Computed values

hcp Li (P63/mmc) by PBEsol (remark: doubtful) -> mean distance to the nearest neighbour 3.064 Å, lattice constant c 5.000 Å, mean distance from the Li site to its 12 nearest neighbours 3.066 Å; vs measured: a = 3.111, c = 5.093 Å (78 K, diffraction)